First-principles data

the Hf-Ta-Ni compound Hf3TaNi2 [Fmm2, orthorhombic] was studied in r²SCAN, where its volume equals 17.0 Å³ per atom.

the potassium tin hydride KSnH [P21/m, monoclinic] was studied in r2SCAN+rVV10, where its volume equals 26.9 Å³ per atom.

Within r²SCAN, the Ba-La-Ni compound BaLaNi10 [Pmmm, orthorhombic] is found to have a volume of 14.4 Å³ per atom.

the Y-Cu-Ga compound Y2CuGa2 [C2/m, monoclinic] was studied in r²SCAN, where its volume equals 20.9 Å³ per atom.

Within r²SCAN, the yttrium silver tin sulfide Y3Ag4SnS8 [R-3m, rhombohedral] is found to have a volume of 21.2 Å³ per atom.

As measured, Ni10ZnP3 (P-3m1) has a volume of 11.34 Å³/atom (diffraction). Within r²SCAN, the nickel zinc phosphide Ni10ZnP3 [P-3m1, trigonal] is found to have a volume of 11.0 Å³ per atom.

Within r²SCAN, Na3PdO4 [P2/c] is found to have a volume of 11.5 Å³ per atom.

Within r²SCAN, As2Ba2O6Pb [R-3m, rhombohedral] is found to have a volume of 17.3 Å³ per atom.